With DFT (LDA), we obtain for monoclinic C<sub>8</sub>H<sub>4</sub>Sb<sub>2</sub> (P2<sub>1</sub>/c) a calculated band gap of 0.82 eV. With HISS, we obtain for orthorhombic GeHg<sub>6</sub>La<sub>2</sub>Si (Amm2) (on the lattice of La2Zn6SiGe) a calculated band gap of 0.00 eV. With r²SCAN+rVV10, we obtain for AuCl3 (P21/c) (+2.25% biaxial strain in the (001) plane) a calculated band gap of 1.38 eV. Calculations on C6H8N2O2 (P21/c) with HSE06+D3(BJ) yield a calculated band gap of 3.25 eV. With DFT (LDA), we obtain for orthorhombic MgIn<sub>2</sub>O<sub>4</sub> (magnesium indate) (Cmce) a calculated band gap of 0.72 eV. With PBE0, we obtain for hexagonal S<sub>2</sub>Se<sub>2</sub>SnW (P-6m2) (remark: doubtful: the step to a band edge, which was taken from another method's bands, may not hold here) a calculated band gap of 1.04 eV. With RS-DDH, we obtain for monoclinic O<sub>8</sub>Se<sub>3</sub>Te (C2) a calculated band gap of 4.12 eV. Calculations on wolframite-type gallium orthotantalate (P2/c) with DD-RSH-CAM yield a calculated band gap of 6.45 eV. Experiment gives GaTaO4 (P2/c) a band gap of 4.61 eV (powder, diffuse reflectance). With AM05, we obtain for trigonal Cu<sub>3</sub>In<sub>3</sub>Ni<sub>2</sub>Pd<sub>4</sub> (P3m1) (at 3 GPa) a calculated band gap of 0.00 eV. Calculations on trigonal Pb<sub>5</sub>Se<sub>6</sub>Sn (P-3m1) (+3% biaxial strain in the (11-20) plane, other dimensions held) with DFT-HSE06 yield a calculated band gap of 0.63 eV. With HSE06@PBE, we obtain for monoclinic AgAlSTe (C2) (C2 order) a calculated band gap of 1.95 eV. With mBJ, we obtain for orthorhombic Cd<sub>2</sub>Mg<sub>2</sub>S<sub>5</sub>Zn (Imm2) a calculated band gap of 3.46 eV. Calculations on Y2Si2Se7 (C2/m) with HSE03 yield a calculated band gap of 1.10 eV. With DFT-r2SCAN, we obtain for trigonal HgMg<sub>3</sub>S<sub>3</sub>Te (P3m1) a calculated band gap of 0.45 eV. Calculations on orthorhombic SiF<sub>4</sub> (tetrafluorosilane) (Fdd2) with HSE06+D3(BJ) yield a calculated band gap of 10.02 eV. With rev-vdW-DF2, we obtain for monoclinic S (sulphur) (P2<sub>1</sub>/c) (at 1.5 GPa) a calculated band gap of 1.64 eV. When S (Fddd) at ambient pressure is measured, the band gap is 2.6 eV (300 K). Calculations on orthorhombic Ge<sub>11</sub>Sn (C222) (-1.5% biaxial strain in the (010) plane, other dimensions held) with DFT-HSE06 yield a calculated band gap of 0.58 eV. Calculations on monoclinic C<sub>10</sub>H<sub>10</sub>O<sub>2</sub>S<sub>2</sub> (C2/c) (+1.5% biaxial strain in the (010) plane) with DD-r²SCANH yield a calculated band gap of 6.38 eV. Calculations on rhombohedral MgPb<sub>3</sub>Se<sub>2</sub>Te<sub>2</sub> (R3m) (-1% biaxial strain in the (10-10) plane) with MS2 yield a calculated band gap of 0.58 eV. With N12-SX, we obtain for tetragonal Mg<sub>5</sub>Pd<sub>4</sub>Pt (P4/mmm) a calculated band gap of 0.00 eV. Calculations on triclinic C<sub>3</sub>H<sub>6</sub>N<sub>10</sub>Te<sub>3</sub> (P1) (at 2 GPa) with v2-sregTM yield a calculated band gap of 0.00 eV. Calculations on orthorhombic Mg<sub>4</sub>N<sub>2</sub>Se (Cmcm) with DFT (LDA) yield a calculated band gap of 0.94 eV. With HSE03, we obtain for orthorhombic Bi<sub>5</sub>InSr<sub>2</sub> (Cmmm) a calculated band gap of 0.00 eV. With DFT-HSE06, we obtain for trigonal Al<sub>2</sub>LuO<sub>6</sub>Y (P-3m1) (+2% uniaxial strain along [1-100]) a calculated band gap of 5.24 eV. Calculations on cubic GeSe (germanium monoselenide) (Pm-3m) with DFT-HSE06 yield a calculated band gap of 0.00 eV. In the lab, GeSe (orthorhombic) shows a band gap of 1.2 eV (approximate value). Calculations on monoclinic HfTaTe<sub>6</sub>Zr (Cm) with HSE06+D3(BJ) yield a calculated band gap of 0.00 eV. With PBEsol+DMFT, we obtain for MnRu2PdCo2 (P4mm) (remark: not the ground state) a calculated band gap of 0.00 eV. With SOGGA, we obtain for rhombohedral Ca<sub>3</sub>GaNi<sub>8</sub> (R3m) (at 5 GPa) a calculated band gap of 0.00 eV. With PBEsol+DMFT, we obtain for tetragonal CoCr<sub>4</sub>IrSi<sub>2</sub> (P-4m2) a calculated band gap of 0.00 eV. With DFT-r2SCAN, we obtain for ScY2AlGaN5 (Cm) a calculated band gap of 2.45 eV. With DFT-HSE06, we obtain for Ca2AuO2I (R-3m) a calculated band gap of 3.10 eV. Calculations on cubic AuCu (Pm-3m) (on the lattice of PdCu) with r²SCAN-L yield a calculated band gap of 0.00 eV.